Formula & Symmetry & Functional & Result & measured \\
\hline
Na3GaI4 & I4/mmm & HSE06 & computed band gap 2.69 eV & - \\
NiPt2Te6 & R-3 & HSE12 & computed band gap 0.00 eV & - \\
cubic Ge3As4 & P-43m, no. 215 & TASK & computed minimum direct band gap 0.773 eV & - \\
aluminium antimonide & - & PBEsol & computed band gap 1.14 eV & band gap 1.6 eV \\